formula  space group  experiment  theory  remark  result
orthorhombic Cd₃(CO₃)(SeO₃)(OH)₂  Pnma  -  r²SCAN+rVV10  -  formation energy -1.30 eV/atom
KFeS2  C2/c  -  r2SCAN meta-GGA  -  electron density of states mass 5.9 m_e; effective density of conduction states at 300 K 3.6e+20 per cm³; distance to the next conduction band of its spin 0.04 eV; hole mass 1.4 m_e; hole density of states mass 2.3 m_e; effective density of valence states at 300 K 8.7e+19 per cm³
Cs3Hg2PdF9  P-3m1  -  r2SCAN meta-GGA  -  mean spins with what they induce (Pd) 2 μB
Zr4Ta2Al3C3  C2/c  -  r2SCAN meta-GGA  -  states at Fermi level with spin-orbit coupling 0.30 per eV per atom; cohesive energy with spin-orbit coupling 6.65 eV/atom
hexagonal U₃Co₇B₂  P6₃/mmc  -  r2SCAN meta-GGA  -  magnetic moment 0.00 μB/atom
monoclinic BaGdI₄  C2/c  -  r²SCAN+rVV10  -  band centre from the valence band top (filled shells, I 5p) -4.69 eV
triclinic C₁₂H₉ClFNO₃  P1̄  -  r²SCAN+rVV10  -  electrons per atom (filled shells, C 2p) 2.6; band centre from the valence band top (filled shells, C 2p) -5.37 eV; electrons per atom (filled shells, H 1s) 0.7; band centre from the valence band top (filled shells, H 1s) -5.70 eV; electrons per atom (filled shells, O 2p) 4.7; band centre from the valence band top (filled shells, O 2p) -3.42 eV
C16H15N  P21  -  r2SCAN meta-GGA  -  r2SCAN gap without the coupling 2.73 eV
monoclinic RbLi₃Se₂  C2/m  -  r2SCAN meta-GGA  -  nearest neighbours (Li–Se) 2.40 Å; nearest neighbours (Rb–Se) 3.55 Å
tetragonal Nb₄MoRu  P4/mmm  -  r2SCAN meta-GGA  -  resistivity times mean free path along worst axis 18.3 ×10⁻¹⁶ Ω m²
BaCuZnSi2  I-4m2  -  r2SCAN meta-GGA  -  volume 19.5 Å³/atom
monoclinic Sc₂Pt₂Ga₃Sn  Cm  -  r2SCAN meta-GGA  -  reflectance (450 nm) 50 %; reflectance (550 nm) 53 %; reflectance (633 nm) 55 %; reflectance (650 nm) 55 %
tetragonal Ni₃In  I4/mmm  -  r2SCAN meta-GGA  -  interband ε2 (3 eV) 7.9; interband ε2 (5 eV) 9.4
cubic ZrFe₄Au  F4̄3m  -  r2SCAN meta-GGA  -  unscreened plasma energy of free electrons 3.06 eV; lowest plasmon 13.09 eV; plasmonic quality −ε1/ε2 at 633 nm 0.23; sunlight absorbed by an opaque piece 39 %; daylight through a 10 nm film 20 %; mean interband ε2 from 800 to 2500 nm 54
tetragonal Hf₃Sn  I4/mmm  -  r2SCAN meta-GGA  -  states at the Fermi level per eV per atom of its element (Hf 5d) 0.63; states at the Fermi level per eV per atom of its element (Sn 5s) 0.009; states at the Fermi level per eV per atom of its element (Sn 5p) 0.16
Y6P2Te3Se  C2/m  -  r²SCAN+rVV10  -  wavelength (dip in reflectance) 630 nm; reflectance (dip in reflectance) 22 %
monoclinic LaMoO₄Cl (lanthanum chloromolybdate)  P2₁/c  -  r2SCAN meta-GGA  -  electron density of states mass 4.9 m_e; effective density of conduction states at 300 K 2.8e+20 per cm³; distance to the next conduction band 0.00 eV; hole mass 1.9 m_e; hole density of states mass 2.4 m_e; effective density of valence states at 300 K 9.2e+19 per cm³
triclinic C₁₅H₁₇N₃O₂  P1̄  -  r²SCAN+rVV10  -  volume 8.6 Å³/atom
rhombohedral BaMgPd₂  R3̄m  -  r2SCAN meta-GGA  -  wavelength (dip in reflectance) 510 nm; reflectance (dip in reflectance) 40 %
rhombohedral Na₄TlY₃O₈  R3̄m  -  r2SCAN meta-GGA  -  electron effective mass 0.39 m_e
hexagonal YMgPt₂P₂  P6₃/mmc  -  r2SCAN meta-GGA  -  width of hyperbolic range 0.00 eV; mean interband ε2 from 800 to 2500 nm 29
tetragonal Zr₉Ni₂P₄  P4/mbm  -  r2SCAN meta-GGA  -  states at the Fermi level per eV per atom of its element (Zr 4d) 1.14; states at the Fermi level per eV per atom of its element (Ni 3d) 0.84; states at the Fermi level per eV per atom of its element (P 3p) 0.13
orthorhombic YFe₂SiC  Cmcm  -  r2SCAN meta-GGA  metallic, and in good metals electrons carry most of the heat  bulk over shear modulus 1.71; longitudinal sound speed 6.55 km/s; transverse sound speed 3.75 km/s; mean sound speed 4.17 km/s; Debye temperature 521 K; minimum lattice thermal conductivity 1.4 W/(m K)
tetragonal PaNS  P4/nmm  -  r2SCAN meta-GGA  -  elastic constant (C11) 303 GPa; elastic constant (C12) 99.6 GPa; elastic constant (C13) 106 GPa; elastic constant (C33) 204 GPa; elastic constant (C44) 63.9 GPa; elastic constant (C66) 118 GPa
monoclinic LiZnBr₃  P2₁/m  -  r²SCAN+rVV10  -  electron effective mass 0.39 m_e
CdAl4As4S  R3m  -  r2SCAN meta-GGA  -  theoretical least direct gap slope with log volume -5.40 eV; hydrostatic bulk modulus 72.6 GPa
tetragonal AlCrSnO₆  P4₂nm  -  HSE06 hybrid DFT  -  sizes of the largest moments within atomic spheres (Cr) 1.09 μB
orthorhombic Mg₂AgAl  Pmmm  -  r2SCAN meta-GGA  -  mean Bader basin volume (Mg) 6.5 Å³; mean Bader basin volume (Ag) 30.9 Å³; mean Bader basin volume (Al) 30.2 Å³
orthorhombic La₂Rh₃Sn₅  Cmc2₁  La2Rh3Sn5 (Ibam): volume 22.12 Å³/atom (diffraction)  r2SCAN meta-GGA  -  volume 22.3 Å³/atom
TiMnRu2  P4/mmm  -  r2SCAN meta-GGA  -  absorption of a small sphere in water (400 to 700 nm) 7.1 μm²/μm³; absorption of a small sphere in water (700 to 1350 nm) 4.2 μm²/μm³
monoclinic InTe₂  C2/m  -  r²SCAN+rVV10  -  nearest neighbours (Te–Te) 2.74 Å; nearest neighbours (In–Te) 2.87 Å
monoclinic CoPtGe  P2₁/m  -  r2SCAN meta-GGA  -  formation energy -0.20 eV/atom